DFT results

[HSE03] MnCo4Ga3 (R-3m) (remark: doubtful): atomic volume = 13.4 Å3/atom
[LDA] CaF2-type cobalt disilicide: atomic volume = 12.3 Å3/atom; vs observed: volume = 12.87 Å³/atom (diffraction)
[rigid-ion Morse (force field)] rock-salt CaO (Fm-3m), at 8 GPa: atomic volume = 12.9 Å3/atom; vs observed: CaO (Fm-3m) at ambient pressure: volume = 13.91 Å³/atom (diffraction)
[PBEsol] ScSbSe (P4/nmm), +1.5% uniaxial strain along [001]: atomic volume = 23.4 Å3/atom